Simulation summary

Crystal, Space group, Theory, Remark, Result, experiment
monoclinic As₂Se₃(010) deposited on orthorhombic Ca₂SiO₄(100), -, r²SCAN+rVV10, -, work of separation 0.413 J/m²; closest atomic contact across the interface 2.62 Å; dipole potential step across the interface 0.803 eV, -
trigonal ZrS₂(0001) on top of cubic NaF(100), -, r²SCAN+rVV10 with HSE06 band edges, -, valence band discontinuity ΔE_v (positive if higher in ZrS₂) 1.43 eV; conduction band discontinuity ΔE_c (positive if higher in ZrS₂) -5.73 eV, -
NbSn2, Fddd, PBEsol, -, average volume per atom 21.9 Å^3/atom, volume = 22.12 Å³/atom (diffraction)
NbPt in contact with a-Al₂O₃, -, r2SCAN, a learned potential made the glass, separated-electrode WF 4.14 eV; unrelaxed work of adhesion 2.20 J/m², -
orthorhombic LaRh(010) deposited on monoclinic BiS₂(101̄), -, r²SCAN+rVV10, -, closest atomic contact across the interface 2.28 Å; dipole potential step across the interface -1.77 eV, -
WTe₂/Mo₀.₇₅W₀.₂₅Te₂ heterobilayer, -, HSE06 with r²SCAN's spin-orbit shift, -, calculated band gap E_g of Mo₀.₇₅W₀.₂₅Te₂ 1.33 eV; calculated band gap E_g of WTe₂ 1.14 eV, -
Im-3m Li(110) on R-3m B6As(10-11), -, r²SCAN+rVV10, this method failed a lab check: work of separation, work of separation 2.82 J/m², -
orthorhombic CaZrO₃(001) deposited on tetragonal InGaP₂(100) [zincblende (110)], -, r²SCAN+rVV10, -, work of separation 1.33 J/m²; closest atomic contact across the interface 1.89 Å; dipole potential step across the interface -1.58 eV, -